Experimentally, SnO2 (P42/mnm) has a band gap of 3.6 eV (n-type). At the HSE06@PBE level, the (0001) surface of SnO2 [P3121] (6.4 Å film) shows a theoretical direct gap Eg,dir of 2.951 eV.
According to HSE06@PBE, a (111) slab of antifluorite K2S (8.3 Å film) has a theoretical direct gap Eg,dir of 3.146 eV.
Measurements on HInO2 (Pmn21) find an optical gap of 3.7 eV (at an unstated temperature, by diffuse reflectance, on a powder). According to PBE0@PBE, a (100) slab of HInO2 [Pmn21] (9.8 Å film) has a theoretical direct gap Eg,dir of 4.344 eV.
At the DFT (LDA) level, a (110) slab of chalcopyrite-type NaPN2 (10.5 Å film) shows a theoretical direct gap Eg,dir of 3.187 eV.
At the DFT-HSE06 level, Al4P3As [R3m] shows a theoretical direct gap Eg,dir of 3.042 eV.
Measurements on MgTa2O6 (P42/mnm) find an optical gap of 4.28 eV (at an unstated temperature, from the absorption edge in transmission, on a single crystal). According to DFT-PBE, a (001) slab of trirutile-type MgTa2O6 (18.4 Å film) has a theoretical direct gap Eg,dir of 2.727 eV.
In the lab, LiI (Fm-3m) shows a band gap of 5.9 eV. According to HSE06@PBE, cubic LiI has a theoretical direct gap Eg,dir of 5.193 eV.
At the DFT-PBE level, a (10-10) slab of AgHF2 [R-3m] (7.8 Å film) shows a theoretical direct gap Eg,dir of 0.707 eV.